TiNiCl₆ (space group R3), -3% biaxial strain in the (0001) plane
functional: rev-vdW-DF2
total magnetic moment per atom: 0.25 μB/atom

Co₁₂W₂TaTi (space group Amm2), -0.75% biaxial strain in the (001) plane
functional: DFT (LDA)
density of states N(E) averaged over approximately E_F ± 0.4 eV: 0.961 states/eV per atom

MoW₇ (space group C2/m), +0.5% biaxial strain in the (001) plane
functional: DFT-PBE
maximum first-shell bond length around molybdenum: 2.769 Å
out-of-plane strain normal to (001): -0.416 %

BN (space group F-43m), at 3 GPa
functional: DFT-PBEsol
static dielectric constant ε_0: 6.9
measured: BN (F-43m) at ambient pressure: static permittivity 7.1 (300 K, infrared reflectivity)